a CaH4Pb(100) slab (Pmn21) (5.4 Å thick film) was studied in DFT (PBE), where its E_vac − E_VBM equals 3.39 eV. A neutral In-on-Tl antisite (In(Tl)) in tetragonal InTe2Tl (32-atom host supercell, chemical potentials taken from the elemental phases) was studied in DFT (PBEsol), where its ΔEf equals 0.29 eV. Within WC, a neutral Cu-on-Co antisite in CoCu5 (R-3m) (24-atom cell) is found to have an electronic DOS in a window of about ±0.4 eV centered on the Fermi energy of 0.665 states/eV per atom, a spin polarisation near the Fermi level of -51.80 %, a total spin magnetic moment of the cell of 4.76 Bohr magnetons and a maximum atom-resolved spin moment of 1.473 Bohr magnetons. Within DFT (PBEsol), a neutral Cl-on-Br antisite (Cl(Br)) in BrClK2 (P4/mmm) (calculated in a cell of 32 atoms) is found to have a mean radial displacement of the defect's first coordination shell (positive outward) of -0.047 Å and a maximum host-atom displacement Δr_max of 0.048 Å. A two-dimensional (2D) nanosheet of InSbSeTe2 was studied in DFT-LDA (remark: doubtful), where its E_vac − E_CBM equals 4.55 eV. an As2Ga3P(100) slab (Imm2) (4.0 Å thick film) was studied in HSE06@PBE, where its E_vac − E_VBM equals 5.73 eV. a NiW(110) slab (P4/mmm) (11.3 Å thick film) was studied in DFT (PBEsol), where its surface formation energy equals 3.07 J/m². Within DFT (PBEsol), N2NbTa (P-6m2) is found to have an E_form of -1.32 eV/atom. A neutral As-on-Ga antisite (As(Ga)) (site 2 of 6) in AsGa6P5 (P3m1) (36-atom host supercell, chemical potentials taken from the elemental phases) was studied in DFT (PBEsol), where its ΔEf equals 2.28 eV. O8Ti3V (Cm) was studied in WC, where its maximum atom-resolved spin moment equals 0.874 Bohr magnetons. A C-for-N substitution (C(N)) (site 3 of 6) in AlB5N6 (Cm) (site fraction 1/24) was studied in PBE+D3(BJ), where its computed width of the largest electronic gap close to EF equals 4.514 eV and its computed energy gap between occupied and unoccupied states equals 0.000 eV. A thin film exposing the (100) face of Au3K2 (t ≈ 7 Å, outermost Au atoms replaced with Ni) was studied in DFT (PBEsol), where its avg. NN distance rNN equals 2.720 Å, its geometric thickness (center to center of the outermost atoms) equals 5.054 Å and its separation between a replacement atom and the closest atom in the rest of the thin film equals 2.453 Å. In the lab, bulk ZnSe0.5Te0.5 (alloy, F-43m) shows a band gap of 2.3 eV. a SeTeZn2(11-20) slab (P3m1) (6.3 Å thick film) was studied in HSE06@PBE, where its computed energy band gap equals 2.94 eV. an AlMnNiPd(110) slab (P4mm) (6.3 Å thick film) was studied in DFT (PBE), where its work function Φ equals 4.56 eV. Al8S2Se3Te3 (Pm) was studied in r2SCAN meta-GGA, where its electron band mass equals 0.57 mₑ. Within LAK, BrCsF4 (C2/m) is found to have a computed width of the largest electronic gap close to EF of 3.875 eV and a computed energy gap between occupied and unoccupied states of 3.875 eV. A neutral Zr vacancy defect (Vac(Zr)) in CTaZr2 (P63/mmc) (calculated in a cell of 32 atoms) was studied in DFT (PBEsol), where its electronic DOS in a window of about ±0.4 eV centered on the Fermi energy equals 0.733 states/eV per atom. Within DFT (PBE), the (11-20) surface of InGaNAs (P3m1) (5.6 Å film) is found to have an E_vac − E_VBM of 4.80 eV. A Sb-for-Se substitution (Sb(Se)) in NbS7SeTa3 (P3m1) (site fraction 1/4) was studied in PBE+D3(BJ), where its substitution energy E_sub equals 1.43 eV. The (111) surface of antifluorite Rb2S (Fm-3m) (18.1 Å film) was studied in HSE06@PBE, where its computed energy band gap equals 2.68 eV. When LiO3Ta (R3c) is measured, the density is 7.45 g/cm³ (trigonal, single crystal, 298 K) and a = 5.159, c = 13.76 Å (rhombohedral). Within DFT (PBEsol), LiNbO3-type LiO3Ta is found to have a ρ of 7.442 g cm⁻³, an avg. NN distance rNN of 1.945 Å, a unit-cell parameter a of 5.144 Å and a mean bond length at the Ta site for 6-fold coordination of 1.990 Å. AgAl6 (C2/m) was studied in MACE-MPA-0 (machine-learned potential), where its lowest optical-branch frequency at the BZ center (negative for an imaginary mode) equals 85.51 cm⁻¹. Within DFT (PBEsol), AlO3Sc (R3c) is found to have a computed energy band gap of 4.76 eV. A neutral Al-on-Ga antisite (Al(Ga)) (site 3 of 3) in AlGa3N4 (P3m1) (32-atom host supercell, chemical potentials taken from the elemental phases) was studied in DFT (PBE) (remark: doubtful: it includes the strain energy of another functional's geometry), where its ΔEf equals -1.99 eV. As measured, MgO3Si (Pnma) has a formation enthalpy of -1445.1 kJ/mol, or -2.9955 eV/atom (perovskite, 298.15 K). bridgmanite (MgO3Si) was studied in DFT (PBEsol) (remark: doubtful: it includes the strain energy of another functional's geometry), where its E_form equals -2.77 eV/atom. Hf5Zr (P-6m2) was studied in DFT (PBEsol), where its E_form equals 0.00 eV/atom. an Al3As4B(11-20) slab (R3m) (5.8 Å thick film) was studied in HSE06 hybrid DFT, where its computed energy band gap equals 0.50 eV. Within MACE-MPA-0+D3(BJ) (machine-learned potential), AlBiLaO6Sc (R3) is found to have a C44 of 79.71 GPa, a maximum zone-centre phonon frequency ω_max of the modelled cell of 698.6 cm⁻¹, a Poisson's ratio (Hill) of 0.270, a polycrystalline longitudinal elastic wave velocity vl of 5.974 km/s, an aggregate shear-wave velocity VS of 3.355 km/s and a θD from elastic constants of 482.4 K. Within LDA (VWN), CdI2-type MgI2 (P-3m1) is found to have a directional harmonic mean hole mass ⟨1/mh*⟩⁻¹ of 0.682 mₑ. Within PBEsol+D3(BJ), the (001) surface of Sr2CuO3 (Immm) (18.8 Å film) (remark: doubtful: it includes the strain energy of another functional's geometry) is found to have a surface formation energy of 1.07 J/m². Cs3K9Se8Zn2 (Cm) was studied in DFT (PBE), where its electron band mass equals 0.28 mₑ. As measured, MgO3Zn2 (alloy, P63mc) has a band gap of 3.99 eV (film, optical transmission). MgO3Zn2 (P21) was studied in DFT (PBE), where its computed width of the largest electronic gap close to EF equals 1.434 eV and its computed energy gap between occupied and unoccupied states equals 1.434 eV.